First-principles data

(001)-oriented PtPdTe4 surface (space group P2_1/c), 9.9 Å film by DFT-r2SCAN -> calculated band gap 0.00 eV
Si4Ge3Sn (space group R3m), Ga_Sn defect, 1 in 4 by optB88-vdW (remark: doubtful: it includes the strain energy of another functional's geometry) -> substitution energy E_sub -0.34 eV
(11-20)-oriented RuNi surface (space group R-3m), 5.2 Å film by DFT-PBE -> N(E) within ~0.2 eV of EF 2.163 states/eV per atom
Pt2InAs (space group Pmn21), (100) surface, 5.5 Å film by DFT (LDA) -> N(E) within ~0.2 eV of EF 0.501 states/eV per atom
(10-10)-oriented H4NF surface (space group P6_3mc), 11.3 Å film by DFT-r2SCAN -> electron affinity 0.70 eV
MgZnO2 (space group P4/mmm) by DFT-HSE06 -> calculated band gap 3.22 eV [observed: Mg0.5Zn0.5O (alloy): band gap = 4.5 eV (film, metastable solid solution)]
SnGe2STe2 (space group Cm) by PBE0@PBE -> calculated band gap 1.45 eV
(001)-oriented orthorhombic NaBF4 surface, 6.9 Å film by HSE06@PBE -> electron affinity 1.13 eV
(10-10)-oriented NiAl surface (space group R-3m), 7.1 Å film by r2SCAN+rVV10 -> E_vac − EF 4.45 eV [observed: NiAl (CsCl structure (B2), Pm-3m): work function = 4.81 eV ((110) face, photoemission low-energy cutoff)]
(10-10)-oriented RhB surface (space group P6_3/mmc), 11.6 Å film by PBE+rVV10L (remark: doubtful: it includes the strain energy of another functional's geometry) -> surface formation energy 2.76 J m⁻²
CrSBr, sheet by DFT-r2SCAN -> max. atomic spin moment ms 3.070 μB
PdAu (space group R-3m), Fe_Pd defect, 1 in 16 by DFT-PBE (remark: doubtful) -> substitution energy E_sub 0.18 eV
GaP, (110)-oriented film, about 10 Å thick by rev-vdW-DF2 -> electron affinity 4.55 eV
Ta3Nb (space group Fm-3m), neutral Ta_Nb defect, 32-atom cell, Ta-rich by DFT (LDA) (remark: doubtful: it includes the strain energy of another functional's geometry) -> formation enthalpy 0.03 eV
(10-10)-oriented Li6AgZn surface (space group R-3m), 3.9 Å film by DFT-r2SCAN -> N(E) within ~0.2 eV of EF 0.426 states/eV per atom
Ba2YNbO6 (space group Fm-3m), (110) surface, 6.0 Å film by DFT-PBE -> electron affinity 2.76 eV
TaMoS2Te2 (space group P-6m2), I_Te defect, 1 in 8 by PBE+D3(BJ) -> substitution energy E_sub -0.26 eV
BaSrTi2O6 (space group Cm) by DFT-PBEsol -> formation energy per atom -3.24 eV per atom
(11-20)-oriented CoNi2Si6 surface (space group P-3m1), 5.7 Å film by DFT-PBE -> surface formation energy 1.46 J m⁻²
HfZrSe4 (space group P-3m1), Cl_Se defect (site 4 of 4), 1 in 24 by r2SCAN+rVV10 (remark: doubtful) -> total spin moment ms of the cell 0.456 μB, max. atomic spin moment ms 0.092 μB
Ga3AlN4 (space group Pm) by HSE06@PBE -> calculated largest Eg near the Fermi energy 3.734 eV, calculated ε(lowest unoccupied) − ε(highest occupied) 3.734 eV [observed: Al0.25Ga0.75N (alloy, amorphous): optical gap = 4.1 eV (film, from transmission cutoff near 300 nm, UV-visible transmission)]
YIn2Ga9N12 (space group P1) by DFT-r2SCAN -> CBM effective mass 0.16 m_0
fluorite-type CoSi2 (space group Fm-3m), neutral Si_i defect, 24-atom cell, Co-rich by DFT-PBEsol -> formation enthalpy 2.93 eV
Mg5Zn3S6SeTe (space group Cm) by SevenNet-l3i5+D3(BJ) (machine-learned potential) -> transverse sound velocity vt of the polycrystalline aggregate 2.281 km s⁻¹, Debye temperature from elastic constants 270.1 K
(010)-oriented Si2CGe surface (space group Cm), 8.5 Å film by DFT (LDA) -> electron affinity 5.05 eV
Ti4Ni4PtGeSi2 (space group Pm) by DFT-PBE -> average nearest-neighbor distance around Ge (CN = 9) 2.553 angstrom, average nearest-neighbor distance around Pt (CN = 9) 2.580 angstrom
hexagonal GeSb4Te7 (space group P-3m1), neutral V_Sb defect (site 2 of 2), 36-atom cell, from the pure elements by r2SCAN+rVV10 -> formation enthalpy 1.38 eV
GaAlN2 (space group P3m1), neutral V_Ga defect, 36-atom cell, from the pure elements by SevenNet-l3i5 (machine-learned potential) -> formation enthalpy 7.54 eV
(010)-oriented In2GaAl3P3As3 surface (space group Cm), 6.1 Å film by PBEsol+D3(BJ) -> electron affinity 4.75 eV
MgAg3 (space group I4/mmm) by DFT-PBEsol -> a 4.068 angstrom, c lattice constant 8.196 angstrom
Ni3Cu3Sb2 (space group P-4m2), Si_Sb defect (next to 4 Cu and 8 Ni), 12.5% Si by DFT-PBE -> N(E) within ~0.4 eV of EF 0.538 states/eV per atom
HfTiSi2 (space group Pmn2_1), neutral V_Hf defect, 32-atom cell, from the pure elements by PET-OMAD-S (machine-learned potential) -> formation enthalpy 3.50 eV